| formula | symmetry | case | measured | theory | remark | result |
|---|---|---|---|---|---|---|
| Ba2TiSnS6 | P4mm | -1.6% biaxial strain in the (001) plane | - | DFT-r2SCAN | - | average volume per atom 26 Å³ per atom |
| Zr3O | R-3c | +3% biaxial strain in the (11-20) plane | unstrained Zr3O (R-3c): volume 17.83 Å³/atom (diffraction) | DFT-PBEsol | - | average volume per atom 18 Å³ per atom |
| trigonal Ta2ReS2Se4 | P3m1 | - | - | DFT-r2SCAN | - | R at 589 nm 28.16 %; n(589 nm) 3.080; k (589 nm) 0.709; n(193 nm) 2.140; k (193 nm) 2.081 |
| tetragonal Pd3FePt4 | P4/mmm | with the lattice vectors of Mn3FePt4 | - | DFT-r2SCAN | - | computed band gap Eg 0.0 eV |
| hexagonal CdAg3 | P63/mmc | - | - | DFT-PBEsol | - | average volume per atom 17 Å³ per atom |
| cubic CsCrO2 | Fd-3m | - | - | PBEsol+SOC | - | average DOS within approximately ±0.2 eV of the Fermi level 0.477 states/eV per atom; maximum local spin moment 2.725 μB; maximum absolute site-resolved orbital moment m_orb 0.032 μB |
| orthorhombic C7H9N | Fdd2 | - | - | r²SCAN+D4 | doubtful | me* 2.75 m₀ |
| trigonal Ba3CaIr2O8 | P-3m1 | with the lattice vectors of Ba3CaCo2O8 | - | DFT-r2SCAN | - | mean nearest-neighbour (NN) spacing 2.070 Å; ⟨dNN⟩ (Ir site, 4-fold coordination) 1.914 Å |
| monoclinic TaMo2Se6 | Cm | under biaxial strain of -1.6% in the (001) plane | - | r²SCAN+D3(BJ) | - | average volume per atom 20 Å³ per atom |
| rhombohedral CuRhAl12 | R-3 | - | - | MACE-MPA-0 (machine-learned potential) | - | E_form -0.1 eV atom⁻¹ |
| tetragonal Mn3FePt2 | P4/mmm | - | - | vdW-DF-cx | - | magnetization M 1.8 Bohr magnetons per atom |
| ScCu2Ni2In | P-4m2 | - | - | DFT-PBEsol | - | E_form -0.3 eV atom⁻¹ |